Computed values

## ThU3S4 in Pm-3m
DFT (r2SCAN) results
net spin moment: 0.00 μB/atom

## lithium orthoniobate (Li3NbO4) in P-43m, cubic
DFT (r2SCAN) results
ΔE_f: -2.58 eV per atom

## TiTcO4 in C2/m
r2SCAN+U results
net spin moment: 0.00 μB/atom

## La4SrSb4Se in I4/mmm, tetragonal
DFT (r2SCAN) results
crystal density: 5.80 g cm⁻³
signed distance to the hull of all other phases (positive above): 24 meV/atom
atomization energy per atom: 4.70 eV per atom
DOS(E_F): 0.023 per eV per atom

## CsTl4F5 in P21/m
r2SCAN, of the electrons alone results
optical refractive index: 1.825
n_max − n_min: 0.088

## RuMnLaO6 in P4/nmm, tetragonal
DFT (r2SCAN) results
highest magnetic moment on any atom: 2.19 Bohr magnetons
saturation magnetization: 0.00 T

## Al4CoY in Pmma, orthorhombic, pH: 7
a Pourbaix diagram (r2SCAN, with tabulated energies of ions and oxides) results
Pourbaix decomposition energy at pH 7 and 1.23 V: 7.10 eV per atom
fraction of non-O, non-H atoms dissolved or released as gas at pH 7 and 1.23 V: 17 %
volume ratio of oxygen-containing solid products to the parent phase at pH 7 and 1.23 V: 2.2

## zirconium oxysulfide (ZrOS) in P3m1, trigonal
HSE06+D3 results
calculated VBM–CBM gap: 2.41 eV

## chalcopyrite magnesium germanium phosphide
DD-r2SCANH with spin-orbit coupling results
calculated VBM–CBM gap: 2.25 eV
measured: MgGeP2 (sphalerite, F-43m): band gap 2.0 eV

## Co2Cs2O5 in Cccm, orthorhombic
DFT (r2SCAN) results
mean atomic volume: 20.4 Å³/atom

## Cs3Tl3Cr2Se6 in P-62m
DFT-PBE results
mean atomic volume: 38.9 Å³/atom

## rubidium calcium tantalate (RbCa2Ta3O10) in Amm2, orthorhombic
DFT (r2SCAN) results
net spin moment: 0.00 μB/atom

## Cs3FrCl4 in Pm-3m, cubic
r2SCAN+rVV10 results
crystal density: 3.75 g cm⁻³
signed distance to the hull of all other phases (positive above): 43 meV/atom

## ordered Rb0.5Li0.5Cl in Cmcm, orthorhombic
DFT-PBE results
ΔE_f: -1.93 eV per atom

## Fe(OH)3·H2O in Pc, monoclinic
r2SCAN+U+rVV10 results
calculated direct band gap: 3.08 eV

## antiperovskite PdMn3N in Pm-3m, cubic
DFT-PBE results
highest magnetic moment on any atom: 2.78 Bohr magnetons
saturation magnetization: 0.00 T
spin polarization ratio at the Fermi energy (absolute value): 0.0 %
energy of the lowest non-ferromagnetic order relative to the ferromagnetic state: -170 meV per magnetic atom